Simulation summary

Crystal; Space group; Functional; Remark; Highest phonon wavenumber at q = 0 (without LO–TO splitting) [cm-1]; experiment
InLiS₂; I4/mcm; PBEsol; without LO-TO splitting; 358; InLiS2 (Pna21): highest zone-centre phonon 400 cm⁻¹ (at room temperature, by infrared reflectivity, on a single crystal)
SbSeH; P-1; rVV10; without LO-TO splitting; 4190; -
MgO₆Sb₂; P3̄1m; SevenNet-0 (machine-learned potential); without LO-TO splitting; 625; -
Ba₃SSe₂; C2/c; r2SCAN; without LO-TO splitting; 185; -